hcp La (space group #194), +3% biaxial strain in the (0001) plane, other dimensions held / DFT (PBE) (remark: doubtful) / mean Fermi velocity: 3.102 10⁵ m/s
NiAs-type CrSb (space group #194), started as P63/mmc / PW91 / density of states within about 0.4 eV of the Fermi level: 0.573 states/eV per atom / spin polarisation near the Fermi level: 34.44 % / largest spin moment on one atom: 2.674 μB; vs experiment: ordered moment = 2.7 μB (hexagonal, for Cr, neutron diffraction)
TiMoCo6 (space group #187), +2.4% biaxial strain in the (0001) plane / EAM (force field) / energy relative to the unstrained cell: 12.37 meV/atom / mean in-plane stress, positive in tension: 6.306 GPa
GdCoSb (space group #62) / PBE+U / energy of formation: -0.63 eV/atom
La3Pt3Sb4 (space group #220) / PET-MAD-S 1.6 (machine-learned potential) / longitudinal speed of sound in a polycrystal: 3.352 km/s / transverse speed of sound in a polycrystal: 1.780 km/s / elastic Debye temperature: 202.1 K
MoReTe4 (space group #187) / SevenNet-l3i5 (machine-learned potential) (remark: doubtful: it includes the strain energy of another functional's geometry) / energy of formation: -0.08 eV/atom
CdHg2Zn2S5 (space group Imm2) / DFT (PBE) / energy of formation: -0.48 eV/atom
Mg14AlGa (space group Amm2), +1.5% shear strain between [100] and [001] / DFT (PBEsol) / density of states within about 0.4 eV of the Fermi level: 0.389 states/eV per atom / shear stress: 0.175 GPa
NiAs-type MnSb (space group #194) / DFT (PBE) / volume: 20.3 Å³/atom; vs experiment: volume = 21.42 Å³/atom (diffraction)
Rb2PbSnBr6 (space group #83), at 4 GPa / HSEsol / calculated smallest direct gap: 0.760 eV
WMoSe3Te (space group P3m1), -1.2% biaxial strain in the (0001) plane / DFT-LDA (remark: doubtful) / mean electron mass: 0.51 m_e
Ga4Al2N3P3 (space group P3m1), +1% biaxial strain in the (0001) plane / CHGNet 0.3.0 (machine-learned potential) / energy relative to the unstrained cell: 1.172 meV/atom / mean in-plane stress, positive in tension: 1.186 GPa
Pt2Pd2GeSi3 (space group #6), -1.5% biaxial strain in the (001) plane / DFT-LDA / density of states within about 0.2 eV of the Fermi level: 0.266 states/eV per atom / energy relative to the unstrained cell: 5.338 meV/atom / mean in-plane stress, positive in tension: -3.769 GPa
ordered ZnS0.75Se0.25 (space group #156) / DFT (PBE) (remark: without LO-TO splitting) / top optical phonon: 321 cm-1
ScAlO3 (space group #15), at 8 GPa / TPSS / hole mass (harmonic mean over directions): 0.911 m_e
ordered NbW0.5Mo0.5 (space group #25), +1% biaxial strain in the (001) plane / MACE-MPA-0 (machine-learned potential) / energy relative to the unstrained cell: 3.372 meV/atom / mean in-plane stress, positive in tension: 3.129 GPa
Co3Cu (space group #187) / EAM (force field) (remark: without LO-TO splitting) / top optical phonon: 310 cm-1
KHgSb (space group #194) / PET-MAD-S 1.6+D3(BJ) (machine-learned potential) / volume: 33.0 Å³/atom
MgLa2BiO6 (space group #148) / DFT (PBEsol) / lattice constant a: 5.900 Å / lattice constant c: 13.94 Å / density: 7.194 g/cm³ / mean distance to the nearest neighbour: 2.148 Å / shortest distance from La to its first shell of neighbours: 2.346 Å / longest distance from La to its first shell of neighbours: 2.346 Å
Ga2AlN2As (space group #156), +3.6% uniaxial strain along [11-20] / r2SCAN meta-GGA / density of states within about 0.2 eV of the Fermi level: 0.127 states/eV per atom
LiBaNiF6 (space group P-31c) / PBE+U / net moment: 0.33 μB/atom
ordered Sn0.5Ge0.5 (space group #6) / DFT (PBEsol) / volume: 28.5 Å³/atom
Mo (space group Im-3m), at 1.5 GPa / PET-OMat-S (machine-learned potential) / volume: 15.7 Å³/atom; vs experiment: Mo (Im-3m) at ambient pressure: volume = 15.57 Å³/atom (diffraction)
CdZn4S4Se (space group R3m), +4.5% shear strain between [1-100] and [0001] / Stillinger-Weber (force field) / energy relative to the unstrained cell: 3.674 meV/atom / shear stress: 1.266 GPa
Sr2ZrLaO6 (space group #225) / DFT-LDA / density of states within about 0.2 eV of the Fermi level: 0.582 states/eV per atom
Ca6BiSiN2 (space group #225) / SCAN / density of states within about 0.2 eV of the Fermi level: 0.486 states/eV per atom
NiAs-type NiTe (space group P63/mmc) / MACE-MPA-0 (machine-learned potential) / volume: 18.7 Å³/atom; vs experiment: volume = 18.15 Å³/atom (diffraction)
As4PI (space group #99) / optB88-vdW (remark: doubtful) / density of states within about 0.2 eV of the Fermi level: 0.480 states/eV per atom
Pt3NiSi4 (space group #26) / SevenNet-l3i5 (machine-learned potential) (remark: without LO-TO splitting) / top optical phonon: 390 cm-1
MgZnO2 (space group R-3m), +2% biaxial strain in the (0001) plane / HSE06@PBE / calculated band gap: 4.28 eV; vs experiment: Mg0.5Zn0.5O (alloy): band gap = 4.5 eV (film, metastable solid solution)
NbW3Se4Te4 (space group #6), +4.5% shear strain between [010] and [100] / r²SCAN+rVV10 / calculated band gap: 0.00 eV
CrHfN2 (space group P4/mmm) / SevenNet-l3i5 (machine-learned potential) / lowest optical phonon at the zone centre (negative if imaginary): -131.4 cm⁻¹